* Mg2Sc6C(110) surface in Fm-3m: r2SCAN surface energy per unit area 1.37 J/m2
* Nb2VC2 in C2/m: PBEsol E_f -0.58 eV per atom
* V2GdK2RbO8 in P-3m1: r2SCAN+U shear elastic modulus 28 GPa, Young's modulus 71 GPa
* Rb2CaH4 in I4/mmm: an optimally tuned hybrid (PBE-based, with a spin-orbit correction) calculated E_g,dir − E_g,fund (OT hybrid functional) 0.00 eV
* AgAsS(100) surface in Pnma: r2SCAN (remark: on (100), N next to Ag, H to S) dissociation barrier of adsorbed NH3 (r2SCAN) 2.41 eV, dissociative adsorption barrier of gas-phase NH3 (r2SCAN) 1.77 eV, dissociative chemisorption energy of NH3 with fragments on neighbouring sites at the r²SCAN level 1.01 eV, r2SCAN transition-state energy for NH3 dissociation 1.774 eV
* beta-CdP2 in P43212, interstitial Ni: the study of a defect (r2SCAN, against HSE06's band edges) ΔH_f of the defect at E_F = E_VBM + E_g/2 in its most favorable growth limit 1.48 eV, midgap interstitial formation energy E_form relative to the elemental phase 0.74 eV
* Co10Ge3O16 in R-3m: HSE06 V/N 10.2 A^3/atom [lab value: volume = 10.18 Å³/atom (295 K, diffraction)]
* Ba2SrP2O8(0001) surface in R-3m: DD-RSH-CAM, as a correction to r2SCAN ionization energy (IE) calculated with the DD-RSH-CAM hybrid functional 6.11 eV, electron affinity (EA) from the DD-RSH-CAM hybrid functional -3.16 eV